Relaxed structures from a DFT study of interstitial Pd in YOF (R-3m)

They can include metastable forms and reference structures, such as a clean host or a free molecule. Learned potentials proposed many of the starting structures, and made any amorphous part.

A periodic cell (F22O22PdY22, charge -1, atomic moments summing to 1 μB), relaxed in r2SCAN:
67
Lattice="7.5924 -6.5752 0 -7.5924 -2.1917 6.2998 -1.8981 -7.6711 -6.2998" pbc="T T T"
F -0.065 -8.562 -5.614
Y -1.927 -9.877 -4.583
Y 1.889 -9.896 -4.581
Y 3.784 -13.2 -4.541
O 3.781 -10.988 -4.001
O -1.929 -7.699 -3.988
O 1.873 -7.706 -4.014
O -0.034 -10.978 -3.885
O -0.04 -13.168 -2.283
O -5.719 -9.863 -2.317
O -1.914 -9.872 -2.275
O 1.883 -9.913 -2.281
O 5.651 -9.897 -2.315
O -3.838 -6.613 -2.294
O -0.043 -6.607 -2.317
Y -3.794 -10.961 -1.767
Y 1.869 -7.736 -1.766
Y 5.653 -7.684 -1.768
Y -0.028 -10.987 -1.709
Y 3.771 -10.989 -1.747
Y -5.743 -7.691 -1.748
Y -1.928 -7.7 -1.736
Y -0.064 -4.426 -1.743
F -1.938 -12.084 -0.685
F 1.871 -12.089 -0.69
F -5.51 -11.917 -0.692
F -3.833 -8.796 -0.686
F -0.015 -8.781 -0.69
F 3.778 -8.786 -0.703
F -7.622 -8.737 -0.737
F 1.843 -5.77 -0.685
F -1.973 -5.536 -0.738
F -0.251 -2.118 -0.688
Pd 1.903 -3.331 -0.083
F -1.938 -14.287 0.679
F -3.761 -10.959 0.739
F -0.029 -10.979 0.683
F 1.882 -7.771 0.732
F -5.733 -7.711 0.677
F -1.916 -7.706 0.67
F 5.608 -7.653 0.729
F -0.225 -4.522 0.698
F 3.997 -4.531 0.668
F -3.813 -4.409 0.668
Y -1.934 -12.079 1.731
Y -7.627 -8.768 1.742
Y -3.823 -8.804 1.716
Y -0.005 -8.8 1.733
Y 3.766 -8.783 1.731
Y -5.719 -5.511 1.698
Y -1.949 -5.523 1.739
Y 1.86 -5.522 1.724
O -1.909 -9.879 2.288
O 1.886 -9.909 2.274
O -7.636 -6.586 2.265
O -3.827 -6.625 2.254
O -0.03 -6.621 2.291
O 3.745 -6.595 2.308
O -1.93 -3.303 2.295
O -5.721 -5.527 3.884
O -3.833 -8.803 3.973
O 0.001 -8.798 3.978
O -1.917 -5.51 3.983
Y -3.785 -6.635 4.544
Y -0.02 -6.609 4.547
Y -5.706 -3.281 4.556
F -1.871 -7.737 5.524

A periodic cell (F22O22PdY22, charge -1, atomic moments summing to 0.9 μB), relaxed in r2SCAN with forces of up to 0.14 eV/Å left:
67
Lattice="7.5924 -6.5752 0 -7.5924 -2.1917 6.2998 -1.8981 -7.6711 -6.2998" pbc="T T T"
F 0 -8.853 -5.644
Y 3.934 -13.102 -4.579
Y 1.895 -9.896 -4.577
Y -1.871 -9.915 -4.546
O 1.907 -7.722 -4.069
O 3.782 -10.966 -3.981
O -1.859 -7.723 -4.029
O -0.031 -10.982 -3.913
O 5.716 -9.983 -2.362
O -5.681 -9.842 -2.366
O -0.01 -13.197 -2.286
O -1.901 -9.88 -2.282
O 1.89 -9.898 -2.311
O -3.77 -6.62 -2.281
O 0.001 -6.643 -2.349
Y -3.791 -10.974 -1.777
Y 3.798 -11.008 -1.754
Y 5.771 -7.822 -1.833
Y -5.687 -7.691 -1.774
Y -1.88 -7.707 -1.758
Y 1.904 -7.716 -1.775
Y 0.048 -4.433 -1.783
Y 0.008 -10.986 -1.72
F -5.657 -11.951 -0.799
F 0.066 -2.261 -0.817
F -1.873 -12.066 -0.711
F 1.913 -12.083 -0.71
F 3.8 -8.939 -0.746
F -7.549 -8.838 -0.721
F -3.804 -8.809 -0.711
F 0.003 -8.808 -0.691
F 1.728 -5.58 -0.723
F -1.859 -5.511 -0.72
F -3.76 -13.966 -0.222
Pd 4.258 -6.35 -0.221
F -5.678 -7.701 0.644
F -1.881 -7.712 0.642
F 3.335 -4.104 0.565
F -1.681 -14.297 0.739
F -3.771 -11.002 0.67
F 0.033 -11.013 0.671
F 1.894 -7.755 0.668
F -3.784 -4.425 0.677
F 0.005 -4.367 0.679
F -1.741 -1.404 0.669
Y -1.883 -12.117 1.683
Y -7.541 -8.82 1.71
Y -3.779 -8.808 1.686
Y 0.018 -8.783 1.711
Y 3.83 -8.789 1.694
Y -5.66 -5.514 1.718
Y -1.882 -5.497 1.658
Y 1.877 -5.478 1.722
O -1.854 -9.927 2.215
O -3.77 -6.612 2.225
O 3.812 -6.541 2.246
O 1.9 -9.88 2.281
O -7.524 -6.607 2.282
O 0.015 -6.61 2.252
O -1.899 -3.321 2.29
O -1.851 -5.451 3.827
O -3.829 -8.864 3.874
O -0.034 -8.748 4.02
O -5.652 -5.493 3.971
Y -3.716 -6.461 4.529
Y -5.68 -3.292 4.529
Y -0.038 -6.554 4.568

A periodic cell (F22O22PdY22, charge +1, atomic moments summing to 1 μB), relaxed in r2SCAN with forces of up to 0.16 eV/Å left:
67
Lattice="7.5924 -6.5752 0 -7.5924 -2.1917 6.2998 -1.8981 -7.6711 -6.2998" pbc="T T T"
F -0.035 -8.766 -5.647
Y 1.804 -9.849 -4.696
Y 3.785 -13.128 -4.552
Y -1.91 -9.861 -4.557
O 1.802 -7.607 -4.09
O 0.005 -10.945 -4.011
O 3.826 -10.856 -3.996
O -1.912 -7.667 -3.996
Pd 3.797 -8.767 -3.151
O 0.001 -13.137 -2.307
O -5.687 -9.861 -2.269
O -1.897 -9.877 -2.296
O 1.963 -9.784 -2.312
O 3.769 -6.677 -2.307
O -3.803 -6.555 -2.308
O -0.039 -6.556 -2.275
O 5.793 -9.926 -2.213
Y -3.791 -10.962 -1.753
Y 0.018 -10.947 -1.757
Y -5.71 -7.666 -1.749
Y -1.912 -7.683 -1.745
Y 1.777 -7.605 -1.659
Y 0.036 -4.385 -1.718
Y 3.853 -11.035 -1.61
Y 5.791 -7.684 -1.608
F -5.74 -12.103 -0.717
F -1.838 -12.067 -0.686
F 1.891 -12.005 -0.718
F -0.018 -8.785 -0.7
F -7.606 -8.748 -0.692
F -3.79 -8.704 -0.721
F 1.942 -5.471 -0.679
F 0.037 -2.191 -0.656
F -1.909 -5.544 -0.63
F 3.843 -8.794 -0.514
F -3.841 -10.932 0.511
F -5.681 -7.606 0.626
F -1.939 -14.255 0.676
F 0.02 -10.941 0.697
F -1.888 -7.719 0.714
F 1.841 -7.658 0.682
F 5.742 -7.622 0.714
F -3.801 -4.446 0.717
F 0.017 -4.403 0.688
F 3.822 -4.373 0.706
Y -3.851 -8.69 1.606
Y -1.774 -12.12 1.656
Y -7.626 -8.765 1.714
Y 3.794 -8.764 1.749
Y -5.679 -5.468 1.741
Y -1.88 -5.485 1.745
Y 1.895 -5.483 1.741
Y -0.016 -8.778 1.753
O -1.961 -9.941 2.308
O 1.899 -9.849 2.291
O -7.551 -6.595 2.272
O -3.787 -6.595 2.305
O 0.001 -6.588 2.303
O 3.794 -6.577 2.282
O -1.903 -3.291 2.265
O -0.003 -8.78 4.007
O -5.678 -5.484 3.993
O -1.893 -5.478 4.015
Y -3.783 -6.598 4.548
Y 0.006 -6.572 4.555
Y -5.679 -3.289 4.553
F -1.921 -7.682 5.591

A periodic cell (F44O44PdY44, charge +2), relaxed in r2SCAN:
133
Lattice="-1.8981 -1.0959 12.5995 -11.3886 2.1917 -6.2998 3.7962 -10.9587 -6.2998" pbc="T T T"
O -7.583 -8.76 -10.285
O -5.71 -7.645 -8.594
O -7.603 -4.389 -8.616
Y -5.704 -5.469 -8.056
Y -7.593 -8.758 -8.021
Y -3.832 -8.705 -8.039
F -1.874 -9.846 -7.025
F -7.562 -6.552 -6.951
F -3.807 -6.546 -6.982
F -9.473 -3.327 -6.978
F -7.669 -2.185 -5.661
F -7.627 -8.751 -5.579
F 0.01 -8.794 -5.618
F -3.779 -8.732 -5.622
F -9.482 -5.486 -5.577
F -1.923 -5.495 -5.576
F -5.639 -5.412 -5.567
F -9.509 1.137 -5.622
Y -5.827 -3.217 -4.73
Y -5.689 -9.851 -4.585
Y -1.886 -9.859 -4.56
Y -7.591 -6.564 -4.562
Y -3.79 -6.589 -4.571
Y 0.034 -6.635 -4.562
Y -9.525 -3.286 -4.55
Y -7.683 0.063 -4.592
Y 1.907 -9.871 -4.545
O -5.853 -0.992 -4.095
O -5.682 -7.65 -4.028
O -1.902 -7.673 -4.013
O 1.913 -7.695 -4.007
O -7.573 -4.338 -3.981
O -3.749 -4.118 -3.965
O -9.519 -1.099 -3.996
Pd -3.796 -2.19 -3.151
O -1.889 -9.854 -2.311
O 1.905 -9.866 -2.278
O -5.694 -9.834 -2.313
O -7.596 -6.562 -2.303
O 0.019 -6.624 -2.286
O -3.774 -6.528 -2.331
O -9.502 -3.296 -2.277
O -5.494 -3.109 -2.346
O -3.844 -0.262 -2.337
O -11.408 0.006 -2.27
O -7.692 0.068 -2.27
O -1.741 -3.389 -2.206
Y -5.693 -7.658 -1.75
Y -9.492 -7.681 -1.739
Y -1.878 -7.696 -1.734
Y 1.917 -7.687 -1.722
Y -7.617 -4.395 -1.735
Y 0.089 -4.445 -1.709
Y -9.545 -1.091 -1.726
Y -5.886 -0.978 -1.672
Y -3.676 -4.465 -1.571
Y -1.767 -1.164 -1.571
F -5.68 -5.397 -0.751
F -7.602 -8.759 -0.724
F -3.799 -8.709 -0.727
F -9.457 -5.494 -0.721
F -7.583 -2.221 -0.737
F -9.523 1.134 -0.659
F 0.004 -8.813 -0.645
F -1.871 -5.569 -0.63
F 0.075 -2.197 -0.64
F -3.67 -2.268 -0.513
F -5.7 -7.624 0.644
F -0.014 -11.04 0.75
F -9.522 -7.693 0.65
F -1.898 -7.727 0.726
F -3.781 -4.461 0.731
F -7.586 -4.385 0.659
F 0 -4.407 0.698
F -9.466 -1.098 0.664
F -5.709 -1.075 0.652
F -1.833 -1.08 0.735
Y -0.002 -8.778 1.749
Y -7.613 -8.749 1.72
Y -3.818 -8.74 1.733
Y -9.491 -5.487 1.72
Y -5.705 -5.477 1.737
Y -11.335 -2.194 1.725
Y -7.584 -2.19 1.729
Y -1.889 -5.502 1.773
Y -3.791 -2.196 1.762
Y -0.005 -2.191 1.766
O -1.922 -9.908 2.33
O 1.901 -9.874 2.302
O -5.714 -9.812 2.285
O -7.6 -6.57 2.276
O -3.807 -6.582 2.309
O -0.002 -6.602 2.312
O -9.473 -3.293 2.269
O -5.691 -3.278 2.262
O -1.898 -3.3 2.309
O -11.378 0.009 2.276
O -7.591 0.015 2.266
O -3.79 -0.013 2.3
O -3.794 -8.763 4.011
O -0.014 -8.786 4.026
O -5.702 -5.464 3.999
O -1.901 -5.492 4.033
O -11.361 -2.187 3.995
O -7.594 -2.177 3.989
O -3.801 -2.199 4.037
Y -9.487 -3.286 4.533
Y -5.701 -3.281 4.536
Y -11.356 0 4.549
Y -7.603 0.025 4.526
Y -1.906 -9.848 4.569
Y -3.809 -6.577 4.559
Y -0.006 -6.586 4.584
Y -1.908 -3.287 4.569
Y -3.787 0 4.562
F -0.057 -11.023 5.565
F -1.917 -7.705 5.62
F -7.659 -4.397 5.563
F -3.784 -4.403 5.647
F -0.025 -4.379 5.634
F -9.493 -1.072 5.601
F -1.905 -1.093 5.638
F -5.712 -1.015 5.567
F -5.822 -3.208 6.811
F -7.622 0.092 6.928
F 0.032 -6.612 6.957
F -1.909 -3.256 7.034
Y -5.815 -1.012 7.869
Y -3.605 -4.499 7.97
Y -1.874 -1.082 8.033
O -1.8 -5.546 8.568
O -3.997 -2.369 8.644
O -1.918 -1.139 10.279

A periodic cell (F44O44PdY44, charge +4), relaxed in r2SCAN:
133
Lattice="-1.8981 -1.0959 12.5995 -11.3886 2.1917 -6.2998 3.7962 -10.9587 -6.2998" pbc="T T T"
O -7.581 -8.763 -10.297
O -5.688 -7.673 -8.608
O -7.604 -4.388 -8.601
Y -3.814 -8.736 -8.058
Y -5.705 -5.499 -8.072
Y -7.575 -8.762 -8.036
F -1.826 -9.854 -7.018
F -3.8 -6.586 -6.995
F -9.469 -3.26 -6.966
F -7.55 -6.564 -6.949
F -7.591 -8.771 -5.595
F -3.753 -8.762 -5.622
F 0.003 -8.756 -5.603
F -9.46 -5.457 -5.582
F -5.617 -5.479 -5.567
F -1.97 -5.489 -5.581
F -7.561 -2.128 -5.582
F -9.512 1.066 -5.633
Y -5.822 -3.358 -4.788
Y -5.674 -9.878 -4.585
Y -3.788 -6.667 -4.581
Y -7.587 -6.59 -4.56
Y -7.673 0.049 -4.594
Y -1.879 -9.855 -4.529
Y 1.907 -9.845 -4.527
Y 0.017 -6.607 -4.54
Y -9.52 -3.276 -4.544
O -5.68 -7.686 -4.017
O -1.895 -7.665 -3.986
O 1.891 -7.671 -3.991
O -7.565 -4.36 -3.962
O -3.797 -4.081 -3.992
O -5.429 -1.246 -4
O -9.486 -1.087 -3.996
Pd -3.797 -2.192 -3.15
O -5.706 -9.862 -2.304
O 1.921 -9.852 -2.275
O -1.882 -9.846 -2.292
O -7.605 -6.576 -2.29
O -3.798 -6.554 -2.313
O 0.024 -6.582 -2.261
O -9.506 -3.288 -2.273
O -5.428 -3.131 -2.301
O -2.165 -3.137 -2.301
O -3.796 -0.302 -2.309
O -11.376 -0.001 -2.286
O -7.562 -0.008 -2.332
Y -9.497 -7.657 -1.739
Y -5.717 -7.704 -1.741
Y -1.87 -7.697 -1.716
Y 1.926 -7.68 -1.71
Y -7.675 -4.423 -1.705
Y 0.082 -4.433 -1.705
Y -9.515 -1.094 -1.727
Y -3.797 -4.535 -1.508
Y -5.821 -1.014 -1.512
Y -1.772 -1.026 -1.511
F -7.623 -8.79 -0.716
F -3.797 -8.777 -0.69
F -9.492 -5.477 -0.702
F -5.739 -5.415 -0.725
F -1.859 -5.424 -0.713
F -0.033 -2.257 -0.718
F -7.554 -2.25 -0.725
F -9.458 1.093 -0.694
F 0.011 -8.794 -0.644
F -3.793 -2.186 -0.469
F -9.535 -7.685 0.649
F -5.707 -7.644 0.645
F 0.044 -11.024 0.725
F -1.898 -7.661 0.69
F -3.792 -4.463 0.735
F -7.619 -4.387 0.683
F 0.01 -4.391 0.7
F -9.461 -1.115 0.664
F -1.832 -1.056 0.734
F -5.755 -1.048 0.735
Y -7.621 -8.759 1.711
Y -3.825 -8.741 1.717
Y 0.022 -8.734 1.742
Y -9.509 -5.485 1.737
Y -5.726 -5.488 1.748
Y -11.365 -2.194 1.729
Y -1.889 -5.49 1.771
Y -7.605 -2.203 1.755
Y -3.792 -2.19 1.789
Y 0.001 -2.192 1.768
O -5.719 -9.857 2.262
O -1.897 -9.883 2.314
O 1.909 -9.863 2.291
O -7.617 -6.587 2.275
O -3.813 -6.592 2.292
O 0.01 -6.576 2.305
O -9.504 -3.288 2.287
O -5.695 -3.288 2.255
O -1.895 -3.287 2.297
O -11.375 -0.001 2.275
O -7.596 0.011 2.297
O -3.781 0.001 2.302
O -3.8 -8.773 3.987
O -0.014 -8.753 4.018
O -5.71 -5.482 3.998
O -1.896 -5.491 4.004
O -11.393 -2.201 3.998
O -7.596 -2.193 4.003
O -3.796 -2.193 4.046
Y -3.817 -6.584 4.53
Y -9.492 -3.288 4.533
Y -5.699 -3.291 4.512
Y -1.887 -3.278 4.546
Y -11.36 -0.012 4.545
Y -7.603 0.01 4.53
Y -1.907 -9.771 4.582
Y -0.021 -6.56 4.586
Y -3.765 0.008 4.552
F -0.08 -10.96 5.568
F -1.942 -7.677 5.623
F -7.658 -4.424 5.567
F -3.738 -4.433 5.566
F -0.03 -4.364 5.636
F -9.501 -1.089 5.601
F -1.872 -1.093 5.617
F -5.7 -1.016 5.565
F -5.697 -3.291 6.769
F -0.034 -6.573 6.994
F -1.937 -3.231 7.024
F -7.632 -0.054 7.014
Y -3.669 -4.466 7.813
Y -5.694 -0.944 7.809
Y -1.817 -1.057 8.006
O -1.928 -5.472 8.633
O -4.063 -2.349 8.601
O -1.926 -1.12 10.264

A periodic cell (F44O44PdY44), relaxed in r2SCAN:
133
Lattice="-1.8981 -1.0959 12.5995 -11.3886 2.1917 -6.2998 3.7962 -10.9587 -6.2998" pbc="T T T"
O -7.596 -8.769 -10.31
O -5.675 -7.689 -8.608
O -7.592 -4.386 -8.501
Y -7.596 -8.799 -8.051
Y -3.782 -8.767 -8.036
Y -5.619 -5.521 -8.036
F -1.893 -9.863 -6.985
F -7.597 -6.791 -6.998
F -3.733 -6.607 -7.029
F -9.678 -3.181 -6.991
Pd -7.592 -4.385 -6.297
F -7.593 -8.832 -5.577
F -3.799 -8.766 -5.62
F 0.01 -8.764 -5.615
F -5.502 -5.581 -5.61
F -1.892 -5.479 -5.611
F -7.586 -1.975 -5.6
F -9.49 1.105 -5.605
Y -5.695 -9.872 -4.565
Y -1.904 -9.871 -4.573
Y 1.893 -9.867 -4.569
Y -7.595 -6.66 -4.564
Y -3.77 -6.59 -4.551
Y -0.001 -6.576 -4.568
Y -9.566 -3.247 -4.563
Y -5.619 -3.243 -4.564
Y -7.589 0.033 -4.548
O -7.593 -4.382 -4.096
O -5.692 -7.689 -3.996
O -1.885 -7.688 -4.013
O 1.906 -7.669 -3.998
O -3.769 -4.373 -3.991
O -9.51 -1.079 -3.991
O -5.669 -1.076 -3.987
O -1.915 -9.872 -2.31
O 1.873 -9.882 -2.312
O -5.695 -9.848 -2.298
O -7.595 -6.563 -2.297
O -3.795 -6.576 -2.291
O -0.026 -6.586 -2.307
O -9.484 -3.296 -2.298
O -5.702 -3.289 -2.301
O -1.911 -3.271 -2.285
O -11.396 -0.024 -2.29
O -7.589 0.002 -2.288
O -3.785 0.003 -2.274
Y -7.592 -4.382 -1.751
Y -9.492 -7.672 -1.722
Y -5.693 -7.669 -1.734
Y -1.907 -7.682 -1.737
Y 1.823 -7.716 -1.735
Y -3.795 -4.383 -1.731
Y -0.026 -4.369 -1.748
Y -9.49 -1.097 -1.731
Y -5.689 -1.092 -1.73
Y -1.892 -1.089 -1.726
F -7.59 -8.753 -0.683
F -3.8 -8.762 -0.684
F -0.061 -8.805 -0.726
F -9.488 -5.477 -0.669
F -5.698 -5.472 -0.695
F -1.904 -5.48 -0.687
F -7.594 -2.196 -0.696
F -3.806 -2.195 -0.683
F 0.004 -2.193 -0.679
F -9.491 1.087 -0.693
F 0.002 -10.959 0.69
F 1.706 -7.777 0.698
F -9.489 -7.666 0.697
F -5.7 -7.657 0.686
F -1.895 -7.674 0.689
F -7.593 -4.385 0.671
F -3.802 -4.385 0.684
F -0.063 -4.353 0.729
F -9.494 -1.11 0.685
F -5.704 -1.101 0.678
F -1.902 -1.096 0.685
Y -7.593 -8.766 1.732
Y -3.79 -8.765 1.733
Y -5.69 -5.478 1.726
Y -1.912 -5.474 1.742
Y -11.39 -2.193 1.735
Y -7.591 -2.191 1.724
Y -3.796 -2.188 1.727
Y -0.014 -2.191 1.737
Y -0.025 -8.783 1.759
Y -9.49 -5.48 1.752
O -1.909 -9.873 2.302
O 1.894 -9.888 2.316
O -5.686 -9.838 2.291
O -7.599 -6.566 2.299
O -3.794 -6.579 2.284
O -0.027 -6.566 2.316
O -9.488 -3.3 2.299
O -5.693 -3.286 2.28
O -1.919 -3.281 2.3
O -11.388 -0.013 2.299
O -7.599 -0.001 2.274
O -3.806 -0.003 2.275
O -3.775 -8.774 4.001
O 0 -8.768 4.021
O -5.667 -5.488 3.986
O -1.901 -5.476 4.017
O -11.391 -2.172 3.996
O -7.588 -2.166 3.985
O -3.785 -2.182 3.999
Y -5.67 -3.272 4.543
Y -1.898 -9.867 4.574
Y -3.783 -6.58 4.56
Y -0.004 -6.576 4.576
Y -1.904 -3.289 4.568
Y -9.489 -3.204 4.566
Y -11.388 0.01 4.566
Y -7.595 0.012 4.555
Y -3.811 -0.007 4.557
F 0.01 -10.955 5.623
F -1.893 -7.671 5.617
F -3.799 -4.381 5.613
F 0.006 -4.396 5.614
F -7.404 -4.275 5.601
F -5.695 -1.095 5.611
F -1.9 -1.096 5.614
F -9.491 -1.03 5.578
F 0.002 -6.581 6.995
F -5.634 -3.251 7.026
F -1.894 -3.291 6.984
F -7.59 0.002 6.986
Y -3.788 -4.372 8.038
Y -5.68 -1.089 8.044
Y -1.895 -1.107 8.045
O -1.899 -5.479 8.591
O -3.779 -2.183 8.611
O -1.892 -1.094 10.326

A periodic cell (F44O44PdY44, charge +1, atomic moments summing to 1 μB), relaxed in r2SCAN:
133
Lattice="-1.8981 -1.0959 12.5995 -11.3886 2.1917 -6.2998 3.7962 -10.9587 -6.2998" pbc="T T T"
O -7.597 -8.766 -10.31
O -5.678 -7.691 -8.609
O -7.592 -4.386 -8.449
Y -5.587 -5.542 -8.076
Y -7.597 -8.793 -8.044
Y -3.779 -8.777 -8.035
F -1.894 -9.863 -6.982
F -7.597 -6.711 -6.972
F -3.753 -6.598 -7.016
F -9.603 -3.221 -6.968
Pd -7.592 -4.385 -6.3
F -7.593 -8.814 -5.588
F -3.802 -8.765 -5.617
F 0.009 -8.76 -5.609
F -5.58 -5.545 -5.633
F -1.897 -5.479 -5.612
F -7.588 -2.057 -5.627
F -9.49 1.102 -5.61
Y -1.901 -9.865 -4.57
Y 1.891 -9.876 -4.579
Y -3.778 -6.588 -4.557
Y -0.011 -6.571 -4.576
Y -7.588 0.025 -4.556
Y -7.595 -6.698 -4.525
Y -9.597 -3.227 -4.524
Y -5.587 -3.224 -4.526
O -7.592 -4.382 -4.151
O -5.691 -7.69 -3.992
O -1.895 -7.678 -4.012
O 1.912 -7.664 -4.001
O -3.772 -4.378 -3.992
O -9.507 -1.077 -3.991
O -5.674 -1.076 -3.989
O -5.694 -9.854 -2.294
O -1.908 -9.865 -2.303
O 1.877 -9.883 -2.312
O -7.597 -6.556 -2.295
O -3.8 -6.575 -2.291
O -0.024 -6.581 -2.307
O -9.475 -3.299 -2.296
O -5.708 -3.295 -2.299
O -1.901 -3.282 -2.287
O -11.393 -0.011 -2.289
O -7.588 -0.002 -2.289
O -3.788 0.004 -2.28
Y 1.791 -7.736 -1.774
Y -9.503 -7.677 -1.718
Y -5.687 -7.675 -1.722
Y -1.914 -7.678 -1.735
Y -7.591 -4.382 -1.729
Y -3.785 -4.389 -1.723
Y -0.018 -4.372 -1.743
Y -9.489 -1.086 -1.722
Y -5.687 -1.084 -1.722
Y -1.895 -1.095 -1.73
F -7.594 -8.753 -0.688
F -3.801 -8.761 -0.681
F -0.042 -8.793 -0.714
F -9.488 -5.477 -0.663
F -5.697 -5.474 -0.692
F -1.9 -5.481 -0.687
F -7.592 -2.196 -0.693
F -3.805 -2.2 -0.69
F 0.005 -2.195 -0.683
F -9.491 1.089 -0.689
F 0.002 -10.957 0.688
F -9.491 -7.667 0.693
F -5.705 -7.662 0.69
F -1.893 -7.672 0.689
F 1.779 -7.734 0.672
F -7.593 -4.386 0.664
F -3.8 -4.387 0.683
F -0.043 -4.362 0.715
F -9.49 -1.111 0.689
F -5.701 -1.101 0.679
F -1.902 -1.097 0.682
Y -7.594 -8.778 1.722
Y -3.792 -8.767 1.736
Y -0.019 -8.777 1.749
Y -9.492 -5.481 1.729
Y -5.684 -5.475 1.719
Y -1.917 -5.476 1.74
Y -11.396 -2.189 1.723
Y -7.58 -2.187 1.719
Y -3.797 -2.191 1.728
Y -0.017 -2.183 1.735
Y -9.485 1.079 1.737
O -5.69 -9.853 2.289
O -1.9 -9.864 2.298
O 1.89 -9.886 2.312
O -7.607 -6.564 2.295
O -3.796 -6.578 2.285
O -0.024 -6.569 2.314
O -9.486 -3.308 2.295
O -5.696 -3.29 2.283
O -1.912 -3.283 2.296
O -11.389 -0.01 2.294
O -7.593 -0.003 2.281
O -3.804 -0.005 2.28
O -3.783 -8.773 4.004
O 0.002 -8.765 4.018
O -5.671 -5.486 3.987
O -1.898 -5.478 4.015
O -11.392 -2.174 3.992
O -7.585 -2.169 3.987
O -3.795 -2.191 4.001
Y -9.488 -3.166 4.525
Y -1.897 -9.865 4.572
Y -3.777 -6.58 4.561
Y -0.01 -6.58 4.581
Y -5.675 -3.278 4.551
Y -1.903 -3.288 4.564
Y -11.394 0.016 4.563
Y -7.588 0.017 4.561
Y -3.813 -0.016 4.559
F 0.006 -10.956 5.621
F -1.894 -7.67 5.617
F -3.801 -4.384 5.612
F 0.01 -4.393 5.609
F -7.475 -4.319 5.627
F -5.696 -1.098 5.611
F -1.902 -1.096 5.612
F -9.49 -1.05 5.588
F 0.002 -6.579 6.992
F -5.652 -3.262 7.013
F -1.894 -3.293 6.981
F -7.589 0.001 6.987
Y -3.78 -4.378 8.035
Y -5.678 -1.081 8.041
Y -1.903 -1.114 8.039
O -1.895 -5.48 8.59
O -3.786 -2.19 8.602
O -1.898 -1.094 10.319

A periodic cell (F44O44PdY44, charge +3, atomic moments summing to 1 μB), relaxed in r2SCAN:
133
Lattice="-1.8981 -1.0959 12.5995 -11.3886 2.1917 -6.2998 3.7962 -10.9587 -6.2998" pbc="T T T"
O -7.58 -8.762 -10.295
O -5.696 -7.663 -8.602
O -7.605 -4.388 -8.605
Y -5.705 -5.486 -8.063
Y -7.583 -8.759 -8.029
Y -3.82 -8.724 -8.047
F -1.848 -9.85 -7.018
F -7.557 -6.56 -6.951
F -3.803 -6.57 -6.988
F -9.493 -3.283 -6.982
F -7.609 -8.763 -5.586
F 0.006 -8.771 -5.611
F -3.768 -8.748 -5.619
F -9.471 -5.466 -5.583
F -1.949 -5.491 -5.581
F -5.63 -5.447 -5.571
F -7.622 -2.168 -5.627
F -9.488 1.091 -5.617
Y -5.824 -3.298 -4.759
Y -5.682 -9.866 -4.585
Y -7.589 -6.577 -4.562
Y -3.791 -6.63 -4.575
Y 0.022 -6.618 -4.553
Y -9.523 -3.279 -4.553
Y -7.638 0.033 -4.577
Y -1.881 -9.856 -4.544
Y 1.908 -9.855 -4.536
O -5.683 -7.67 -4.021
O -1.901 -7.669 -3.999
O 1.899 -7.679 -3.998
O -7.569 -4.351 -3.974
O -3.778 -4.108 -3.979
O -9.489 -1.093 -3.995
O -5.664 -1.108 -4.047
Pd -3.797 -2.191 -3.15
O -5.7 -9.851 -2.308
O -1.886 -9.85 -2.3
O 1.915 -9.855 -2.278
O -7.601 -6.572 -2.295
O 0.012 -6.588 -2.279
O -3.789 -6.541 -2.321
O -9.502 -3.292 -2.277
O -1.93 -3.274 -2.252
O -5.466 -3.13 -2.323
O -3.816 -0.274 -2.321
O -11.387 0.003 -2.281
O -7.62 0.024 -2.289
Y -9.494 -7.668 -1.738
Y -5.705 -7.684 -1.745
Y -1.875 -7.695 -1.725
Y 1.914 -7.674 -1.717
Y -7.646 -4.412 -1.722
Y 0.045 -4.416 -1.723
Y -9.526 -1.093 -1.726
Y -5.847 -1.002 -1.58
Y -3.745 -4.504 -1.538
Y -1.769 -1.085 -1.54
F -7.612 -8.779 -0.717
F -3.798 -8.741 -0.709
F -9.474 -5.484 -0.712
F -1.87 -5.503 -0.665
F -5.709 -5.412 -0.734
F -7.567 -2.239 -0.724
F 0.029 -2.214 -0.672
F -9.489 1.112 -0.677
F 0.009 -8.796 -0.649
F -3.738 -2.227 -0.504
F -5.704 -7.641 0.65
F 0.014 -11.026 0.734
F -9.526 -7.687 0.65
F -1.897 -7.696 0.709
F -3.788 -4.456 0.734
F -7.603 -4.389 0.673
F 0.003 -4.391 0.695
F -9.466 -1.107 0.666
F -5.728 -1.063 0.697
F -1.835 -1.07 0.733
Y -7.609 -8.763 1.716
Y 0.01 -8.754 1.745
Y -3.82 -8.742 1.725
Y -9.501 -5.487 1.729
Y -5.717 -5.484 1.745
Y -11.354 -2.194 1.726
Y -7.597 -2.199 1.745
Y -1.888 -5.495 1.771
Y -3.791 -2.193 1.774
Y 0.009 -2.192 1.765
O -1.907 -9.896 2.321
O 1.907 -9.865 2.295
O -5.707 -9.849 2.278
O -7.61 -6.582 2.278
O -3.809 -6.587 2.3
O 0.005 -6.586 2.308
O -9.494 -3.29 2.28
O -5.695 -3.284 2.262
O -1.893 -3.292 2.302
O -11.378 0.004 2.277
O -7.593 0.011 2.281
O -3.783 -0.005 2.3
O -3.794 -8.768 4
O -0.012 -8.768 4.021
O -5.708 -5.474 4
O -1.899 -5.489 4.019
O -11.392 -2.194 3.995
O -7.598 -2.187 3.997
O -3.797 -2.195 4.038
Y -3.814 -6.581 4.544
Y -9.501 -3.287 4.535
Y -5.701 -3.285 4.526
Y -7.603 0.016 4.529
Y -1.904 -9.807 4.575
Y -0.013 -6.571 4.585
Y -1.895 -3.28 4.555
Y -11.357 -0.008 4.553
Y -3.774 0.006 4.555
F -0.065 -10.99 5.571
F -1.928 -7.69 5.619
F -7.657 -4.408 5.567
F -3.764 -4.416 5.603
F -0.025 -4.371 5.633
F -9.494 -1.088 5.603
F -1.888 -1.089 5.626
F -5.704 -1.021 5.566
F -5.755 -3.251 6.805
F -0.004 -6.591 6.977
F -1.924 -3.239 7.023
F -7.623 0.024 6.964
Y -5.746 -0.974 7.838
Y -3.645 -4.477 7.88
Y -1.845 -1.067 8.022
O -1.872 -5.502 8.588
O -4.026 -2.348 8.623
O -1.922 -1.128 10.274
